We ran GGA-PBEsol on Pb2CrReO6 (space group Fm-3m) (remark: doubtful) and found that its magnetic moment is 0.1 Bohr magnetons per atom.

We ran GGA-PBE on hexagonal MnS (space group P6_3/mmc, #194) (external pressure of 2 GPa) and found that its magnetic moment is 1.0 Bohr magnetons per atom.

We ran GGA-PBEsol on monoclinic CoIr2Ru3 (space group C2/m, #12) ((100) in-plane biaxial strain of -1%) (remark: doubtful) and found that its magnetic moment is 0.0 Bohr magnetons per atom.

When orthorhombic NbO4Ru (space group Cmmm, #65) ((100) in-plane biaxial strain of +2.4%) is calculated with GGA-PBE, the magnetic moment is 0.2 Bohr magnetons per atom.

When orthorhombic AuCo2Mn (space group Pmm2, #25) is calculated with r²SCAN, the magnetic moment is 1.9 Bohr magnetons per atom.

When CuCdZn4O6 (space group Cm) is calculated with DFT-LDA, the magnetic moment is 0.1 Bohr magnetons per atom.

We ran HSEsol on orthorhombic Cl2CrGaS2 (space group Pmm2, #25) (same cell size and shape as CrGaS2Br2) and found that its magnetic moment is 0.5 Bohr magnetons per atom.

When trigonal CrPtSe4 (space group P-3m1, #164) is calculated with rev-vdW-DF2, the magnetic moment is 0.4 Bohr magnetons per atom.

We ran r²SCAN on monoclinic Ag4Cr3CuO8 (space group P2, #3) and found that its magnetic moment is 0.1 Bohr magnetons per atom.

We ran GGA-PBE on tetragonal HfO4V (space group P-4m2, #115) and found that its magnetic moment is 0.2 Bohr magnetons per atom.

We ran LAK on fcc Ni and found that its magnetic moment is 0.8 Bohr magnetons per atom. As measured, it has a saturation moment per atom of 0.6 μB (fcc).

We ran rev-vdW-DF2 on an ultrathin sheet of MoO10V2W (-0.5% in-plane biaxial strain) and found that its magnetic moment is 0.1 Bohr magnetons per atom.

When Co2PI (space group P-6m2) (on the lattice of Mn2PI) is calculated with r²SCAN, the magnetic moment is 1.0 Bohr magnetons per atom.

We ran LAK on tetragonal Co6FePt (space group P4/mmm, #123) and found that its magnetic moment is 1.8 Bohr magnetons per atom.

When rhombohedral Fe2IP (space group R-3m, #166) is calculated with GGA-PBE, the magnetic moment is 0.0 Bohr magnetons per atom.

We ran PBEsol+U on trigonal EuN2Si (space group P3m1, #156) and found that its magnetic moment is 1.7 Bohr magnetons per atom.

When tetragonal Ge7Ni4Ti2V2 (space group I4/mmm, #139) is calculated with GGA-PBE, the magnetic moment is 0.1 Bohr magnetons per atom.

When cubic MnS3Y (space group Pm-3m, #221) is calculated with GGA-PBEsol, the magnetic moment is 0.7 Bohr magnetons per atom.

When BaPbRu2O6 (space group I-42m) is calculated with GGA-PBEsol, the magnetic moment is 0.4 Bohr magnetons per atom.

We ran r²SCAN on monoclinic CoCuNiRh (space group C2, #5) and found that its magnetic moment is 0.9 Bohr magnetons per atom.

When trigonal CGaSiV (space group P3m1, #156) is calculated with revTPSS, the magnetic moment is 0.1 Bohr magnetons per atom.

When trigonal CGeSnV (space group P3m1, #156) (same cell size and shape as GeTaCSn) is calculated with GGA-PBEsol, the magnetic moment is 0.4 Bohr magnetons per atom.

We ran r²SCAN on rhombohedral Fe2Ni5 (space group R-3m, #166) and found that its magnetic moment is 1.3 Bohr magnetons per atom.

We ran GGA-PBEsol on Ti3Fe5 (space group Im-3m) (-3% biaxial strain in the (001) plane) and found that its magnetic moment is 0.5 Bohr magnetons per atom.

When cubic AgTi3 (space group Pm-3m, #221) ((001) in-plane biaxial strain of +2%) is calculated with r²SCAN (remark: doubtful), the magnetic moment is 0.3 Bohr magnetons per atom.

When tetragonal CCo2FeSn (space group P4/mmm, #123) is calculated with GGA-PBEsol, the magnetic moment is 0.5 Bohr magnetons per atom.

When L10 FeNi (space group P4/mmm, #123) is calculated with r²SCAN, the magnetic moment is 1.7 Bohr magnetons per atom. In the lab, Fe0.5Ni0.5 (alloy, Fm-3m) shows a saturation moment per atom of 1.65 μB (magnetisation).

We ran GGA-PBE on tetragonal B2FeRh5Sc2 (space group P4/mbm, #127) and found that its magnetic moment is 0.4 Bohr magnetons per atom. Measurements on it find a saturation moment per atom of 0.33 μB (ordered Ti3Co5B2 type, maximum measured value).

We ran GGA-PBE on ReMn5Pt2 (space group P4/mmm) (+3% biaxial strain in the (001) plane) and found that its magnetic moment is 0.7 Bohr magnetons per atom.

We ran GGA-PBE on La2ScTiO6 (space group P4/mmm) and found that its magnetic moment is 0.0 Bohr magnetons per atom.

When hexagonal Cd2Cu4EuIn2 (space group P6_3/mmc, #194) is calculated with PBE+U, the magnetic moment is 0.8 Bohr magnetons per atom.

We ran PBE+U on monoclinic CrHfO6Sr2 (space group C2/m, #12) and found that its magnetic moment is 0.2 Bohr magnetons per atom.